Simulation summary

orthorhombic distrontium cuprate (Immm, No. 71), +2% uniaxial strain along [001] by rev-vdW-DF2 -> atomic volume 14.7 Å3/atom [experiment: unstrained Sr2CuO3 (Immm): volume = 14.54 Å³/atom (diffraction)]
orthorhombic Al2In2P3Sb (Pmm2, No. 25) by PET-OMat-S+D3(BJ) (machine-learned potential) -> atomic volume 24.8 Å3/atom
monoclinic Zn2Cd2STe2Se (Pm, No. 6) by PET-OMAD-S (machine-learned potential) -> atomic volume 27.1 Å3/atom
tetragonal GaZr2 (I4/mcm, No. 140) by PBEsol -> atomic volume 19.7 Å3/atom [experiment: volume = 20.39 Å³/atom (diffraction)]
ZrPdPt7 (Fmm2) by PBEsol -> atomic volume 15.4 Å3/atom
InAl3P3Sb (Pmm2) by PET-OMAD-S (machine-learned potential) -> atomic volume 23.6 Å3/atom
orthorhombic Al4NAs3 (Amm2, No. 38), +3% biaxial strain in the (010) plane by PET-OMAD-S (machine-learned potential) -> atomic volume 20.0 Å3/atom
ZnGePAs (Cc) by CAM-B3LYP -> atomic volume 21.4 Å3/atom
Ca2PbSe3 (P-3m1) by OFR2 -> atomic volume 26.5 Å3/atom
orthorhombic Sn3C (Imm2, No. 44) by HSE06 -> atomic volume 25.9 Å3/atom
Na2YAsO4 (P2/m) by PBEsol -> atomic volume 12.9 Å3/atom
rhombohedral Fe2LaSi (R-3m, No. 166) by MACE-MPA-0 (machine-learned potential) -> atomic volume 18.6 Å3/atom
corundum V2O3 (R-3c), +2% biaxial strain in the (11-20) plane by r²SCAN (remark: doubtful) -> atomic volume 10.1 Å3/atom [experiment: unstrained V2O3 (R-3c): volume = 9.91 Å³/atom (diffraction)]
trigonal PbLaRbF6 (P3, No. 143) by SevenNet-0 (machine-learned potential) -> atomic volume 16.8 Å3/atom
B2 nickel monoaluminide by PET-OMat-S (machine-learned potential) -> atomic volume 12.0 Å3/atom [experiment: volume = 11.96 Å³/atom (diffraction)]
hexagonal Os7Re (P-6m2, No. 187) by LDA -> atomic volume 13.6 Å3/atom
trigonal WNbSeTe3 (P3m1, No. 156) by rVV10 -> atomic volume 26.1 Å3/atom
monoclinic Cd2ZnPt6Rh3 (C2/m, No. 12) by MACE-MPA-0 (machine-learned potential) -> atomic volume 15.5 Å3/atom
tetragonal Cd2SeS (P-4m2, No. 115) by revM06 -> atomic volume 27.2 Å3/atom
monoclinic iodine chloride (Cm, No. 8) by HSE06+D3(BJ) -> atomic volume 36.3 Å3/atom [experiment: ICl (P21/c): volume = 35.72 Å³/atom (diffraction)]
monoclinic mercuric sulfide (C2, No. 5) by PET-OMat-S+D3(BJ) (machine-learned potential) -> atomic volume 23.7 Å3/atom [experiment: HgS (F-43m): volume = 25.05 Å³/atom (diffraction)]
monoclinic HgNaI3 (C2/m, No. 12) by r²SCAN -> atomic volume 40.6 Å3/atom
NaCl-type indium(III) arsenide, +2% biaxial strain in the (001) plane by vdW-DF3-opt2 -> atomic volume 24.1 Å3/atom [experiment: unstrained InAs (F-43m): volume = 27.79 Å³/atom (diffraction)]
monoclinic AlNb (P21/m, No. 11) by SCAN+rVV10 -> atomic volume 16.5 Å3/atom